α-silver antimony sulfide (space group C2/c), -0.75% [001] uniaxial strain
functional: r²SCAN
cell length a: 12.81 Å
lattice constant b: 4.632 Å
c: 13.16 Å
ρ: 5.053 g/cm^3
⟨d$_{NN}$⟩: 2.455 Å
minimum first-shell coordination distance d$_{min}$ of Ag: 2.389 Å
lab value: AgSbS2 (C2/c): a = 12.859, c = 13.227 Å (295 K, powder XRD, on the paper's own axes); unstrained AgSbS2 (miargyrite, C2/c): density = 5.2 g/cm³

Pt3NiSi4 (space group Pm), -2% biaxial strain in the (001) plane
functional: PBEsol
cell length a: 5.352 Å
lattice constant b: 3.456 Å
c: 6.001 Å
ρ: 11.31 g/cm^3
⟨d$_{NN}$⟩: 2.367 Å
minimum first-shell coordination distance d$_{min}$ of Ni: 2.335 Å

Al$_{4}$AsP$_{2}$Sb (space group Pmm2), +0.5% [100] uniaxial strain
functional: PBE
cell length a: 4.075 Å
lattice constant b: 8.122 Å
c: 5.720 Å
ρ: 3.215 g/cm^3
⟨d$_{NN}$⟩: 2.455 Å
minimum first-shell coordination distance d$_{min}$ of Al: 2.425 Å

ZrMoSe$_{4}$ (zirconium molybdenum selenide) (space group P$\bar{6}$m2)
functional: r2SCAN+rVV10
cell length a: 3.499 Å
c: 13.01 Å
ρ: 6.057 g/cm^3
⟨d$_{NN}$⟩: 2.617 Å

Hf$_{3}$Se$_{6}$Te$_{2}$Zr (space group Pm)
functional: PBE+D3(BJ)
cell length a: 6.509 Å
lattice constant b: 3.756 Å
c: 12.55 Å
ρ: 7.339 g/cm^3
⟨d$_{NN}$⟩: 2.698 Å
β (conventional cell): 90.27 deg

GeSiTi$_{2}$ (space group Pmma), (100)-plane biaxial strain: +3%
functional: PBEsol
cell length a: 6.279 Å
lattice constant b: 3.596 Å
c: 6.185 Å
ρ: 4.672 g/cm^3
⟨d$_{NN}$⟩: 2.595 Å
minimum first-shell coordination distance d$_{min}$ of Ge: 2.596 Å

WMoS2Se2 (space group P-6m2)
functional: PBE+D3(BJ)
cell length a: 3.211 Å
c: 12.46 Å
ρ: 7.491 g/cm^3
⟨d$_{NN}$⟩: 2.468 Å

C$_{3}$Nb$_{4}$Si (space group P6$_{3}$/mmc)
functional: PBEsol
cell length a: 3.156 Å
c: 22.87 Å
ρ: 7.336 g/cm^3
⟨d$_{NN}$⟩: 2.255 Å